Computed values

## BaSrHf2O6 [R3], at 10 GPa
DFT-r2SCAN results
remark: without LO-TO splitting
highest-frequency Γ mode without LO–TO splitting: 725 cm-1

## Mo2CrMn3 [R-3m], -0.5% biaxial strain parallel to (0001)
DFT-PBEsol results
remark: without LO-TO splitting
highest-frequency Γ mode without LO–TO splitting: 363 cm-1

## cubic CaF2, applied [110]–[001] shear of +3.38%
SevenNet-l3i5 (machine-learned potential) results
remark: without LO-TO splitting
highest-frequency Γ mode without LO–TO splitting: 306 cm-1
observed: unstrained CaF2 (fluorite, Fm-3m): highest zone-centre phonon 323 cm⁻¹ (single crystal, 300 K, Raman spectroscopy)

## BaCaSe2 [P63/mmc]
DFT (LDA) results
remark: without LO-TO splitting
highest-frequency Γ mode without LO–TO splitting: 250 cm-1

## LiKMoO4 [I-4]
BEEF-vdW results
remark: without LO-TO splitting
highest-frequency Γ mode without LO–TO splitting: 875 cm-1

## A15 V3Au
DFT-r2SCAN results
remark: without LO-TO splitting
highest-frequency Γ mode without LO–TO splitting: 241 cm-1

## rock-salt HfC [Fm-3m], +1% biaxial strain in the (111) plane
DFT-r2SCAN results
remark: without LO-TO splitting
highest-frequency Γ mode without LO–TO splitting: 410 cm-1

## RhPt [P4/mmm]
SevenNet-0 (machine-learned potential) results
remark: without LO-TO splitting
highest-frequency Γ mode without LO–TO splitting: 159 cm-1

## HgMg3Te4 [Amm2]
DFT-HSE06 results
remark: without LO-TO splitting
highest-frequency Γ mode without LO–TO splitting: 278 cm-1

## SrSi2-type BaSi2, -1.2% biaxial strain parallel to (001)
PET-OMat-S (machine-learned potential) results
remark: without LO-TO splitting
highest-frequency Γ mode without LO–TO splitting: 339 cm-1
observed: BaSi2 (orthorhombic, Pnma): highest zone-centre phonon 486 cm⁻¹ (film, Raman microscopy)

## MgSnF6 [Fm-3m], pressurized to 8 GPa
DFT-r2SCAN results
remark: without LO-TO splitting
highest-frequency Γ mode without LO–TO splitting: 738 cm-1

## Pt2Ge [P6_3/mmc]
optPBE-vdW results
remark: without LO-TO splitting
highest-frequency Γ mode without LO–TO splitting: 235 cm-1

## orthorhombic ZnGeN2 [Pna2_1], +1.5% biaxial strain parallel to (001)
DFT-r2SCAN results
remark: without LO-TO splitting
highest-frequency Γ mode without LO–TO splitting: 772 cm-1
observed: unstrained ZnGeN2 (Pna21): highest zone-centre phonon 785.9 cm⁻¹ (single crystal, polarized micro-Raman)

## Li3NbO4 [I4/mmm], +1.5% biaxial strain parallel to (110)
r2SCAN+D3(BJ)-ATM results
remark: without LO-TO splitting
highest-frequency Γ mode without LO–TO splitting: 695 cm-1

## YCo2BSi [I4mm]
DFT-PBEsol results
remark: without LO-TO splitting
highest-frequency Γ mode without LO–TO splitting: 496 cm-1

## NaLiS2 [P-6m2]
BEEF-vdW results
remark: without LO-TO splitting
highest-frequency Γ mode without LO–TO splitting: 397 cm-1

## TiCuAl6 [P4/mmm]
HISS results
remark: without LO-TO splitting
highest-frequency Γ mode without LO–TO splitting: 340 cm-1

## MoPt2 [Immm], +1.6% biaxial strain parallel to (100)
DFT-PBEsol results
remark: without LO-TO splitting
highest-frequency Γ mode without LO–TO splitting: 174 cm-1

## Ti2Co2Ag [Immm]
DFT-PBEsol results
remark: without LO-TO splitting
highest-frequency Γ mode without LO–TO splitting: 311 cm-1

## Na2MgHgF6 [R3]
DFT-PBEsol results
remark: without LO-TO splitting
highest-frequency Γ mode without LO–TO splitting: 447 cm-1

## Cs3H2F [P-3m1]
vdW-DF-cx results
remark: without LO-TO splitting
highest-frequency Γ mode without LO–TO splitting: 747 cm-1

## La2CoRh2Ni [C2/m], uniaxial [010] strain of +1.6%, laterally clamped
DFT-r2SCAN results
remark: without LO-TO splitting
highest-frequency Γ mode without LO–TO splitting: 225 cm-1

## WZnAl2 [I-4m2], +1% biaxial strain parallel to (001)
SOGGA results
remark: without LO-TO splitting
highest-frequency Γ mode without LO–TO splitting: 353 cm-1

## GaInS2 [R3m]
DFT-PBEsol results
remark: without LO-TO splitting
highest-frequency Γ mode without LO–TO splitting: 272 cm-1

## Ca3SeC3 [P-6m2], [0001] axis strained uniaxially by -0.75%
SG4 results
remark: without LO-TO splitting
highest-frequency Γ mode without LO–TO splitting: 1730 cm-1

## LuMoN3 [Ama2]
PET-MAD-S 1.6 (machine-learned potential) results
remark: without LO-TO splitting
highest-frequency Γ mode without LO–TO splitting: 886 cm-1

## MgHgTe2 [P3m1]
PET-OMAD-S (machine-learned potential) results
remark: without LO-TO splitting
highest-frequency Γ mode without LO–TO splitting: 240 cm-1

## W2N [P63/mmc], -0.8% biaxial strain in the (0001) plane
DFT-r2SCAN results
remark: without LO-TO splitting
highest-frequency Γ mode without LO–TO splitting: 581 cm-1

## ZnSnBr6 [R-3]
PET-MAD-S 1.6+D3(BJ) (machine-learned potential) results
remark: without LO-TO splitting
highest-frequency Γ mode without LO–TO splitting: 198 cm-1

## VMo [Pm-3m]
optB88-vdW results
remark: without LO-TO splitting
highest-frequency Γ mode without LO–TO splitting: 286 cm-1

## Co2LiSn [Fm-3m]
PET-OMat-S (machine-learned potential) results
remark: without LO-TO splitting
highest-frequency Γ mode without LO–TO splitting: 411 cm-1

## VAl [P2_1/m]
DFT-PBEsol results
remark: without LO-TO splitting
highest-frequency Γ mode without LO–TO splitting: 386 cm-1